Benchmark for C4H5GdN2O7S (P21/c)

Volume
- calculated, r2SCAN+rVV10: 10.37 Å³/atom
- measured: 10.60 Å³/atom (293 K, diffraction)